Ca3SiO (Pnma) / HSE06 / volume 20.9 Å³/atom; vs experimental value: volume = 20.98 Å³/atom (diffraction)
Ca16 O48 Si1 Sn15 (P1̄, no. 2) / r²SCANh / volume 12.1 Å³/atom
Mg4 Se3 Te1 (P4̄3m, no. 215) / r²SCAN+rVV10 / volume 27.7 Å³/atom
wurtzite gallium(III) phosphide (P6₃mc, no. 186) / PBEsol / volume 20.1 Å³/atom; vs experimental value: GaP (F-43m): volume = 20.24 Å³/atom (diffraction)
I4 Pt4 Te3 (P1̄, no. 2) / r²SCAN+rVV10 / volume 30.7 Å³/atom
Cu1 Ge1 Hf1 (I4/mmm, no. 139) / r2SCAN / volume 15.9 Å³/atom
Cu7 Pd6 (I4/mmm, no. 139) / r2SCAN / volume 13.1 Å³/atom
Cu1 Ga2 Li1 Te4 (I4̄, no. 82) / HSE06+D3 / volume 26.9 Å³/atom
As16 Be8 Sn7 Ta1 (I4̄, no. 82) / r²SCANh / volume 22.0 Å³/atom
rocksalt scandium antimonide (Fm3̄m, no. 225), non-spin-polarized / r²SCAN+rVV10 / volume 25.1 Å³/atom; vs experimental value: ScSb (Fm-3m): volume = 25.14 Å³/atom (diffraction)
Ag1 In2 Sb1 Te2 (I4̄m2, no. 119) / r²SCAN+rVV10 / volume 34.0 Å³/atom
Ag1 Cl6 Fe2 (C2, no. 5) / r²SCAN+U+rVV10 / volume 25.1 Å³/atom
In3GaO6 (Ia-3), no spin / r2SCAN / volume 12.3 Å³/atom
Ag2MgGeO4 (I-4) / r²SCAN+rVV10 / volume 13.6 Å³/atom
B2 Mo1 Nb2 (P4/mbm, no. 127) / PBEsol / volume 12.0 Å³/atom
CrB-type titanium monoboride, non-spin-polarized / r²SCAN+rVV10 / volume 10.5 Å³/atom; vs experimental value: TiB (Pnma): volume = 10.67 Å³/atom (diffraction)
Ca3 F2 Sn1 (Cmcm, no. 63) / HSE06 / volume 23.1 Å³/atom
Al1 In8 Sc7 Se16 (C2/m, no. 12) / HSEsol / volume 24.5 Å³/atom
Ge4 Sc1 Ti1 (Amm2, no. 38) / r²SCAN+rVV10 / volume 17.0 Å³/atom
Bi1 In3 Se1 (P2₁/m, no. 11) / r²SCAN+rVV10 / volume 30.0 Å³/atom
As1 Te1 Y1 (Pnma, no. 62) / r2SCAN / volume 25.5 Å³/atom
Ge53 Re1 (F4̄3m, no. 216) / r2SCAN / volume 22.9 Å³/atom
Ru1 Sn1 (P2₁3, no. 198) / r2SCAN / volume 17.1 Å³/atom
Li2 Si1 Zn1 (P6₃/mmc, no. 194) / r2SCAN / volume 15.6 Å³/atom; vs experimental value: Li2 Si1 Zn1 (P-3m1): volume = 16.06 Å³/atom (diffraction)